Calculated properties

beta-Ga2O3 [C2/m] by r2SCAN -> elastic stiffness c33 356 GPa, elastic stiffness c44 54.5 GPa, elastic stiffness c66 99.2 GPa
CdCl2-type cobalt dichloride [R-3m, No. 166] by LDA -> volume per atom 18.1 Å^3/atom [measured: volume 21.09 Å³/atom (diffraction)]
MnSO4 [Cmcm] by HSE06+D3 (remark: D3 may have made this false; in its own antiferromagnetic order) -> net magnetization 0.00 μB/atom
scheelite-type CaMoO4 [I41/a] by PBE+D3 (remark: of the electrons alone, at long wavelengths) -> refractive index 1.99, birefringence Δn 0.00646 [measured: refractive index 1.97, size of the birefringence 0.011 (powellite, at 589 nm)]
B1 rubidium chloride by r2SCAN+D3 -> static k value 4.6 [measured: static permittivity 4.92 (298 K)]
weissbergite (TlSbS2) [P-1], on the r2SCAN+rVV10 structure by HSE06, changed by as much as spin-orbit coupling changes the semilocal one -> calculated Eg 1.83 eV [measured: band gap 1.54 eV (300 K, indirect, electroabsorption)]
CaAlSiN3 [Cc] by vdW-DF2 -> unit-cell edge length a 9.977 angstrom, lattice parameter b 5.739 angstrom, unit-cell parameter c 5.125 angstrom, β 90.08 degrees
GdSi [Pnma] by r2SCANh -> volume per atom 22.3 Å^3/atom [measured: volume 22.12 Å³/atom (diffraction)]
Bi12GeO20 [I23, No. 197] by HSE06 -> unit-cell edge length a 10.209 angstrom [measured: a = 10.146 Å (single crystal)]
Li2ZrF6 [P-31m] by SCAN -> volume per atom 10.8 Å^3/atom [measured: volume 11.12 Å³/atom (diffraction)]
D-type erbium sesquisulfide, structure from r2SCAN relaxation by mBJ (remark: 4f levels left out) -> calculated minimum direct energy gap 2.37 eV [measured: band gap 2.58 eV (monoclinic, single crystal)]
C15 CaAl2 by vdW-DF3-opt2 -> B0 59 GPa [measured: bulk modulus 47 GPa]
CsIO3 (cesium iodate) [R3m, No. 160], structure from r2SCAN relaxation by HSE06 with spin-orbit coupling -> calculated Eg 4.10 eV [measured: band gap 4.2 eV (powder)]
CaTiSiO5 [C2/c] by PBE0 -> polycrystalline shear modulus G 79.1 GPa, E_iso 199 GPa, orientation-averaged Poisson's ratio 0.257, elastic stiffness c11 199 GPa, elastic stiffness c12 81.2 GPa, elastic stiffness c13 66.1 GPa
fcc palladium hydride by HSE06 -> polycrystalline shear modulus G 43.7 GPa, E_iso 122 GPa, orientation-averaged Poisson's ratio 0.392, elastic stiffness c11 217 GPa, elastic stiffness c12 174 GPa, elastic stiffness c13 174 GPa
defect chalcopyrite cadmium thiogallate, structure from r2SCAN relaxation by r2SCAN0 -> calculated minimum direct energy gap 4.28 eV [measured: smallest direct gap 3.25 eV (thiogallate, 300 K, forbidden transition, optical)]